DFT results

formula & symmetry & functional & result & measured \\
\hline
LiBa4Mo2N7 & P2/c & DFT (r2SCAN) & V/N 18 Å³ per atom & volume 18.27 Å³/atom (diffraction) \\
Nb$_{4}$ZnGa & P4/mcc & DFT (r2SCAN) & colour parameter L* 80; CIELAB a* (+ red, − green) 2; b* value 1; C*$_{ab}$ 2 & - \\